Crystal	Space group	Case	Method	Remark	Magnetization M [μB/atom]	lab value
rhombohedral Y$_{2}$ScNi$_{9}$	R$\bar{3}$m	-	BEEF-vdW	-	0.05	-
tetragonal Ti$_{4}$CoAg	P4/mmm	-	DFT-PBEsol	-	0.05	-
triclinic CuV$_{2}$O$_{6}$	P$\bar{1}$	ε$_{biax}$ = -2.4% in the (001) plane	mBJ	-	0.11	-
hcp Ni	P63/mmc	+1.5% shear strain between [0001] and [1-100]	DFT-PBEsol	-	0.67	unstrained Ni (fcc): saturation moment per atom 0.62 μB (total moment, extrapolated to 0 K, spontaneous magnetisation)
cubic TiOsFeAl	F$\bar{4}$3m	ε$_{biax}$ = +2.4% in the (001) plane	DFT-r2SCAN	-	0.25	-
orthorhombic MnFeCo$_{2}$Ni$_{4}$	Pmm2	ε$_{biax}$ = -1.5% in the (001) plane	DFT-PBEsol	-	1.34	-
cubic CrMn$_{2}$Co	Fm$\bar{3}$m	ε$_{biax}$ = +1.6% in the (110) plane	DFT (LDA)	doubtful	1.17	-
rhombohedral MgLa$_{2}$CoO$_{6}$	R$\bar{3}$	under uniaxial strain of +0.8% in the [0001] direction	DFT-r2SCAN	-	0.10	-
orthorhombic MnB	Cmcm	-	DFT-HSE06	-	1.25	saturation moment per atom 0.77 μB (10 K, vibrating-sample magnetometry)
tetragonal Cs$_{4}$CrTe$_{4}$	I$\bar{4}$2m	-	MGGAC	-	0.22	-
W2CoPtNi2	P4mm	-	r²SCAN+SOC	-	0.34	-
CuV3O8	C2/m	+1% biaxial strain in the (010) plane	DFT-PBEsol	doubtful: the result may have an error that comes from the set-up or the analysis	0.00	-